Calculated properties

formula & space group & case & theory & remark & result & measured \\
\hline
Ag3AuSn4 & Cmce & - & r2SCAN & - & avg. distance from Ag to its 8 NNs 2.863 Å & - \\
Li4BaBiSb & P2/m & - & PBEsol & - & formation energy per atom -0.75 eV atom⁻¹ & - \\
CoGa2Al6 (001) & Immm & 6.2 Å thin film & r2SCAN & - & avg. NN distance r_NN 2.424 Å; height difference between the highest and lowest nuclei in the film 4.485 Å; shortest interatomic distance 2.348 Å & - \\
Ag2SnTe3 & Fdd2 & Bi_Te defect (site 1 of 3), on 1 of 12 sublattice sites & HSE06 & doubtful: it includes the strain energy of another functional's geometry & energy of substitution 1.01 eV & - \\
TiTaMo2 (110) & Cmcm & 10.3 Å thin film & r2SCAN & - & surface formation energy 2.96 J/m2 & - \\
HfPdCuSi2 & I-4m2 & (100) surface, 7.5 Å film & LDA & - & DOS near E_F (about ±0.2 eV) 0.417 states/eV per atom & - \\
Sr2SnSbP & Cm & - & SOGGA11-X & - & computed band gap 1.90 eV & - \\
ordered Hf0.5Zr0.5Ag & P4mm & - & PBEsol & - & average volume per atom 19.1 A^3/atom & - \\
Mg4Rh7As6 & Im-3m & neutral V_As defect, 34 atoms per supercell & r2SCAN & - & DOS near E_F (about ±0.4 eV) 0.337 states/eV per atom & - \\
ordered PtS0.5Se1.5 & Cm & two-dimensional crystal, thickness of 2 layers & HSEsol & - & computed band gap 1.01 eV & - \\
D0c Pt3Al & - & Au_Pt defect (site 1 of 2), on 1 of 24 sublattice sites & HSE12 & - & DOS near E_F (about ±0.4 eV) 0.358 states/eV per atom & - \\
Sc3Au2Al2Zn2 & Cm & - & MACE-MPA-0 (machine-learned potential) & doubtful: the cell and its end members may not have kept one structure & mixing energy relative to Sc3Au2Zn4 and Sc3Au2Al4 in the C2/m structure -5.644 meV per atom & - \\
Sc2Se3 & P-3m1 & sheet, 1 layer & SCAN+rVV10 & - & ionization energy 6.69 eV & - \\
EuGaGe & P63/mmc & neutral V_Eu defect (site 1 of 2), 36 atoms per supercell & PBEsol & - & mean outward relaxation of the nearest neighbours around the defect -0.009 Å; displacement d_max of the most displaced host atom 0.038 Å & - \\
Ruddlesden–Popper Sr3Ru2O7 & Ccce & Bi_Ru defect, on 1 of 8 sublattice sites & HSE12s & - & largest local magnetic moment (spin contribution) 1.414 Bohr magnetons & - \\
Mg2Cd3S3Se2 & Imm2 & (100) surface, 8.3 Å film & r2SCAN+SOC & doubtful: it includes the strain energy of another functional's geometry & surface formation energy 0.49 J/m2 & - \\
LiCuGa2Se4 & I-42m & - & PBEsol & - & bulk elastic modulus 54 GPa & - \\
InGa5Al2N8 & P3m1 & neutral Cu_i defect, 48-atom simulation cell, with respect to the elemental phases & r2SCAN+D4 & doubtful & formation energy 4.44 eV & - \\
Ta4Pd & Fmmm & (010) surface, 9.0 Å film & rev-vdW-DF2 & - & DOS near E_F (about ±0.2 eV) 0.996 states/eV per atom & - \\
GdCoSi3 & I4mm & Ni_Si defect (5-fold site), on 1 of 15 sublattice sites & PBEsol & - & lattice constant a 4.005 Å; unit-cell edge length c 9.463 Å; average distance from the dopant site to its nearest neighbor 2.328 Å; change in average atomic volume -1.201 % & - \\
Mg3S2Se & Immm & - & HSE06 & - & computed band gap 3.22 eV & - \\
YFe4Sn6 (001) & I-42m & 9.4 Å thin film & PBEsol & - & DOS near E_F (about ±0.2 eV) 0.764 states/eV per atom; spin polarization ratio near the Fermi energy -29.69 %; largest local magnetic moment (spin contribution) 1.859 Bohr magnetons & - \\
LaZr2Ga2 & I4/mmm & - & HSE06 & - & computed band gap 0.00 eV & - \\
Zr4BN2 & P21/m & - & r2SCAN & - & lattice constant a 3.324 Å; lattice constant b 11.19 Å; unit-cell edge length c 5.621 Å & - \\
Ag2CdSiS2Se2 & Fmm2 & (110) surface, 11.3 Å film & optPBE-vdW & - & ionization energy 6.05 eV & - \\
AgSbS2 (100) & Pnma & 9.3 Å thin film & HISS & - & computed minimum direct band gap 2.018 eV & bulk AgSbS2 (miargyrite, monoclinic, Cc): band gap 1.72 eV (powder, diffuse reflectance spectroscopy) \\
orthorhombic WP2 & - & - & LDA & - & DOS near E_F (about ±0.4 eV) 0.183 states/eV per atom & - \\
Ti5NbC3N3 & P3m1 & P_N defect (site 3 of 3), on 1 of 12 sublattice sites & PBEsol & - & energy of substitution 3.46 eV & - \\
Bi3SbW2O12 & Cm & - & PBEsol & - & average volume per atom 13.6 A^3/atom & - \\
ordered AlP0.5Sb0.5 (11-20) & R3m & 10.3 Å thin film & r2SCAN+D3(BJ)-ATM+SOC & - & ionization energy 5.14 eV & - \\
BaSn2Te3 (100) & C2/c & 14.0 Å thin film & HSE06 & - & avg. NN distance r_NN 2.996 Å; height difference between the highest and lowest nuclei in the film 12.43 Å; shortest interatomic distance 2.749 Å & - \\
c-BAs (110) & - & 6.8 Å thin film & r2SCAN & - & conduction band minimum below the vacuum level 4.75 eV & - \\